Calculated properties

Formula, Symmetry, Case, Theory, Remark, Result, experiment
HfNF, F-43m, "-3.6% uniaxial strain along [111], other dimensions held", GW (G0W0@LDA), "doubtful: the step to a band edge, which was taken from another method's bands, may not hold here", calculated energy gap 5.60 eV, -
TlCr2CoO6, "C2/m, no. 12", -, PBE+U, -, maximum site-projected spin moment 2.900 μ_B, -
P-gold(I) bromide, -, "-2.25% [100] uniaxial strain, lateral dimensions fixed", revPBE+D3(BJ), -, effective mass of electrons 0.61 m₀, -
TaW3Mo2, "Cm, no. 8", under uniaxial strain of -2% in the [010] direction, DFT (r2SCAN), -, average volume per atom 16.0 Å³/atom, -
KGdCr2O6, "P4/mmm, no. 123", -, SCAN, -, density of states within about 0.2 eV of the Fermi energy 0.308 states/eV per atom; spin polarisation in the vicinity of the Fermi level 100 %; maximum site-projected spin moment 6.842 μ_B, -
cubic LAO, "Pm-3m, no. 221", (111) in-plane biaxial strain of -2%, RPBE+D3, -, average volume per atom 10.7 Å³/atom, unstrained LaAlO3 (Pm-3m): volume 11.11 Å³/atom (diffraction)
rock-salt cadmium selenide, -, under uniaxial strain of +3.6% in the [111] direction, DFT (PBEsol), -, calculated energy gap 0.00 eV, "unstrained CdSe (α, P63mc): band gap 1.74 eV (298 K)"
K2ClBr, "R-3m, no. 166", (0001) in-plane biaxial strain of +1%, DFT (r2SCAN), doubtful, hole effective mass (harmonic mean over directions) 1.864 m₀, -
WMo3S8, "Imm2, no. 44", -, PBE+D3(BJ), -, longest S–neighbour distance in the first coordination sphere 2.406 Å, -
SiGe, "R-3m, no. 166", "+1.5% [0001] uniaxial strain, lateral dimensions fixed", DFT (r2SCAN), -, hole effective mass (harmonic mean over directions) 0.162 m₀, -
LiFeF4, "I4_1/amd, no. 141", at a pressure of 5 GPa, DFT (PBEsol), not the ground state, net magnetic moment μ 0.83 Bohr magnetons per atom, -
Sc2GeHfO7, "Cm, no. 8", (001) in-plane biaxial strain of -1%, DFT (r2SCAN), -, effective mass of electrons 1.73 m₀, -
MoC (molybdenum monocarbide), "P4/nmm, no. 129", at a pressure of 10 GPa, DFT (r2SCAN), -, density of states within about 0.2 eV of the Fermi energy 0.479 states/eV per atom; average vF 6.495 10⁵ m/s; relative enthalpy ΔH (vs. NiAs-type) 117.3 meV atom⁻¹, -
monoclinic barium bismuthate, "C2/m, no. 12", -, DFT (PBEsol), -, calculated energy gap 0.00 eV, -
CoCuAl2, P4/mmm, -, DFT (r2SCAN), doubtful: it includes the strain energy of another functional's geometry, E_f -0.42 eV per atom, -
TiMo2Ni9, R3m, -0.5% uniaxial strain along [0001], DFT (LDA), -, density of states within about 0.4 eV of the Fermi energy 0.894 states/eV per atom, -